Calculated properties

Crystal; Space group; System; Method; Remark; Result; lab value
MgZnSnO4; Imma; -; rigid-ion Morse (force field); -; bulk modulus 153 GPa; -
WO3; Cmcm; V substituting for W, 1 in 8; GGA-PBE; doubtful: the cells may differ in a second way, such as a distortion that only some of them made, so their differences needn't come from the stated change; "lattice constant a 5.478 Å; lattice constant b 5.492 Å; lattice constant c 7.562 Å; mean distance from the doped site to its 6 nearest neighbours 1.924 Å; change in volume per atom -1.087 %"; -
rhombohedral Zn2Ti3O8; R-3m; (0001) face, 9.4 Å film; RPBE; -; electron affinity 4.02 eV; -
L11 NiCu; R-3m; (10-10) face, 5.7 Å film; GGA-PBEsol; -; surface energy 2.34 J/m²; -
orthorhombic CsRb3Na2O6; Pmm2; -; WC; doubtful: it includes the strain energy of another functional's geometry; formation energy -1.00 eV per atom; -
orthorhombic GeS; -; -; rev-vdW-DF2; -; "lattice constant a 10.59 Å; lattice constant b 3.672 Å; lattice constant c 4.306 Å; density 4.155 g/cm³; mean distance to the nearest neighbour 2.453 Å; mean spacing of the layers 5.292 Å"; a = 10.47, b = 3.64, c = 4.3 Å (295 K, on the paper's own axes), density = 4.24 g/cm³ (single crystal, 298 K)
S phase (MgCuAl2); -; (001) face, 3.5 Å film; GGA-PBEsol; -; density of states within about 0.2 eV of the Fermi level 0.807 states/eV per atom; -
ZrSnS3Se; P3m1; neutral Se-on-Sn antisite, 24-atom cell; optB88-vdW; -; "computed widest gap near the Fermi level 0.799 eV; computed gap between filled and empty levels 0.799 eV"; -